Formula & Symmetry & System & Theory & Remark & Result & expt. \\
\hline
Al3P2As & C222 & - & GFN1-xTB (tight binding) & - & V/N 21.4 Å³ per atom & - \\
Ba2SrNi2O6 & I4/mmm & - & DFT-r2SCAN & - & net magnetic moment μ 0.18 Bohr magnetons per atom & - \\
cubic Li3SrGaTe4 & P-43m & - & DFT-r2SCAN & - & V/N 31.5 Å³ per atom & - \\
rhombohedral magnesium oxide & R-3m & +1.5% (0001) biaxial strain & DFT-PBE & - & calculated band gap Eg 3.78 eV & unstrained MgO (rock salt, Fm-3m): band gap 7.7 eV \\
tetragonal CaMnBi2 & P4/nmm & -1% (110) biaxial strain & DFT-PBE & - & DOS within ~0.2 eV of EF 0.321 states/eV per atom; largest local spin magnetic moment μ_spin 4.301 μ_B & unstrained CaMnBi2 (P4/nmm): ordered moment 3.68 μB (single crystal, for Mn, 50 K, single-crystal neutron diffraction) \\
orthorhombic-I hafnium oxide & - & - & PBE0@PBE & - & calculated band gap Eg 6.58 eV & HfO2 (monoclinic, P21/c): band gap 6.0 eV (approximate) \\
In6TeS5 & - & two-dimensional crystal, uniaxial ε = -0.75% along the shortest lattice translation & DFT-PBEsol & doubtful & directional harmonic mean hole mass ⟨1/mh*⟩⁻¹ 3.654 mₑ & - \\
orthorhombic RuFe5Pt2 & Cmmm & - & WC & - & net magnetic moment μ 1.60 Bohr magnetons per atom & - \\
Ta4CN3 & Cmmm & - & DFT-PBEsol & - & density 15.20 g/cm^3; mean nearest-neighbour (NN) spacing 2.172 Å; a-axis lattice constant 6.226 Å; lattice parameter b 8.793 Å; lattice parameter c 3.105 Å; ⟨d⟩ from the Ta site to its 6 NNs 2.199 Å & - \\
GeSb2Se2Te2 & - & two-dimensional crystal & HSE06@PBE & doubtful: the step to a band edge, which was taken from another method's bands, may not hold here & VBM depth below vacuum 5.20 eV & - \\
Ca4Al6O13 & I-43m & -3% biaxial strain in the (001) plane & DFT-PBE & - & calculated lowest direct bandgap 4.017 eV & - \\
InAl3O6 & R3 & +3% biaxial strain in the (11-20) plane, other dimensions held & DFT-PBEsol & - & calculated band gap Eg 3.21 eV & - \\
orthorhombic ScIn2AlN4 & Fmmm & - & r2SCAN+D3(BJ)-ATM & - & V/N 11.2 Å³ per atom & - \\
hexagonal ZrSiC2 & P6_3mc & +1.5% (0001) biaxial strain, out-of-plane dimension fixed & GLLB-SC & - & directional harmonic mean hole mass ⟨1/mh*⟩⁻¹ 1.031 mₑ & - \\
tetragonal HfVN2 & P4/mmm & spin-polarized, FM & SCAN & - & net magnetic moment μ 0.53 Bohr magnetons per atom & - \\
tetragonal ScCo4Al8 & I4/mmm & - & DFT-PBEsol & - & a-axis lattice constant 8.367 Å; lattice parameter c 5.028 Å; density 4.685 g/cm^3; mean nearest-neighbour (NN) spacing 2.506 Å; smallest first-neighbour distance of scandium 2.796 Å; longest Sc–neighbour distance in the first coordination sphere 3.214 Å & - \\